{"formula": "germanium", "sg": "Ia3̄, cubic", "case": "ε_biax = -3% in the (111) plane", "xc": "GGA-PBEsol", "volume [Å³ per atom]": 20.2, "expt.": "unstrained Ge (Fd-3m): volume = 22.63 Å³/atom (298 K, diffraction)"}
{"formula": "silicon dicarbide", "sg": "P3̄m1, trigonal", "case": "ε_biax = +1% in the (0001) plane", "xc": "r²SCAN", "volume [Å³ per atom]": 9.3}
{"formula": "CuAu-ordered InGaSb₂", "xc": "LDA", "volume [Å³ per atom]": 30.7}
{"formula": "Hf₅Al₂C₃", "sg": "R3̄m, rhombohedral", "xc": "GGA-PBE", "volume [Å³ per atom]": 15.9}
{"formula": "Zr₂Ni₈AgGa", "sg": "R3m, rhombohedral", "case": "ε_biax = -2% in the (0001) plane", "xc": "SevenNet-l3i5 (machine-learned potential)", "volume [Å³ per atom]": 13.0}
{"formula": "TiMo3Te8", "sg": "Imm2", "xc": "rev-vdW-DF2", "volume [Å³ per atom]": 25.5}
{"formula": "MgCdZn₂O₄", "sg": "P3m1, trigonal", "xc": "MACE-MPA-0 (machine-learned potential)", "volume [Å³ per atom]": 13.4}
{"formula": "HfWSe₅", "sg": "Pmn2₁, orthorhombic", "case": "pressurized to 2.5 GPa", "xc": "GGA-PBEsol", "volume [Å³ per atom]": 28.7}
{"formula": "wurtzite cadmium selenide", "sg": "P6₃mc, hexagonal", "case": "+3% [0001] uniaxial strain", "xc": "PET-OMAD-S+D3(BJ) (machine-learned potential)", "volume [Å³ per atom]": 27.5, "expt.": "unstrained CdSe (P63mc): volume = 28.05 Å³/atom (diffraction)"}
{"formula": "Mg₂Hg₃Zn₃S₈", "sg": "P3m1, trigonal", "case": "ε_biax = -1% in the (0001) plane", "xc": "GGA-PBE", "volume [Å³ per atom]": 23.1}
{"formula": "rock-salt YN", "sg": "Fm-3m", "case": "-0.8% biaxial strain in the (001) plane", "xc": "GGA-PBEsol", "volume [Å³ per atom]": 14.1, "expt.": "unstrained YN (Fm-3m): volume = 14.65 Å³/atom (diffraction)"}
{"formula": "In5P3As2", "sg": "R3m", "xc": "PET-OMAD-S (machine-learned potential)", "volume [Å³ per atom]": 26.5}
{"formula": "KLiH₂S₂", "sg": "P4̄m2, tetragonal", "case": "pressurized to 4 GPa", "xc": "GGA-PBEsol", "volume [Å³ per atom]": 15.9}
{"formula": "Ta₂Nb₄AsP₅", "sg": "Imm2, orthorhombic", "xc": "PET-OMAD-S (machine-learned potential)", "volume [Å³ per atom]": 15.8}
{"formula": "TiMo", "sg": "R-3m", "case": "at 6 GPa", "xc": "GGA-PBE", "volume [Å³ per atom]": 15.8}
{"formula": "BaMg₂P₂", "sg": "P3̄m1, trigonal", "case": "ε_biax = +2.25% in the (0001) plane", "xc": "WC", "volume [Å³ per atom]": 25.4}
{"formula": "NaFe4Sb12", "sg": "Im-3", "xc": "r²SCAN", "volume [Å³ per atom]": 22.8}
{"formula": "Y2TaNbO8", "sg": "P2", "xc": "GGA-PBEsol", "volume [Å³ per atom]": 12.1}
{"formula": "Ga₅P₄As", "sg": "I4̄m2, tetragonal", "xc": "rSCAN", "volume [Å³ per atom]": 20.7}
{"formula": "In₃GaSe₄", "sg": "P3m1, trigonal", "case": "-0.5% [0001] uniaxial strain", "xc": "PBE+D3(BJ)", "volume [Å³ per atom]": 28.1}
{"formula": "W3GeSi5", "sg": "Cm", "xc": "r²SCAN", "volume [Å³ per atom]": 13.7}
{"formula": "tantalum arsenide", "sg": "I4₁md, tetragonal", "xc": "PET-MAD-S 1.6 (machine-learned potential)", "volume [Å³ per atom]": 17.3}
{"formula": "wurtzite indium antimonide", "case": "+1.6% [11̄00] uniaxial strain", "xc": "GGA-PBE", "volume [Å³ per atom]": 36.8, "expt.": "unstrained InSb (F-43m): volume = 33.98 Å³/atom (diffraction)"}
{"formula": "InBPSb", "sg": "R3m", "xc": "GGA-PBE", "volume [Å³ per atom]": 22.3}
{"formula": "Ag₂TaNbS₆", "sg": "Pmc2₁, orthorhombic", "xc": "GGA-PBE", "volume [Å³ per atom]": 23.2}
{"formula": "K₂TaNbO₆", "sg": "R3m, rhombohedral", "xc": "MACE-MPA-0 (machine-learned potential)", "volume [Å³ per atom]": 13.4}
{"formula": "Ta₄FeTe₄Se₄", "sg": "F4̄3m, cubic", "xc": "GGA-PBE", "remark": "not the ground state", "volume [Å³ per atom]": 25.3}
{"formula": "BaZn₂F₆", "sg": "P3̄m1, trigonal", "xc": "PET-MAD-S 1.6+D3(BJ) (machine-learned potential)", "volume [Å³ per atom]": 13.6}
{"formula": "Sn₂SSe₃", "sg": "P3̄m1, trigonal", "case": "pressurized to 0.5 GPa", "xc": "PBE+D3(BJ)", "volume [Å³ per atom]": 24.3}
{"formula": "Sn₃GeO₈", "sg": "P2, monoclinic", "case": "-1% [010] uniaxial strain", "xc": "rSCAN", "volume [Å³ per atom]": 11.1}
{"formula": "SiGe", "sg": "Cm, monoclinic", "xc": "PW91", "volume [Å³ per atom]": 22.3}
{"formula": "TiZrGe", "sg": "Cmcm, orthorhombic", "case": "ε_biax = -1.2% in the (001) plane", "xc": "RPBE", "volume [Å³ per atom]": 18.6}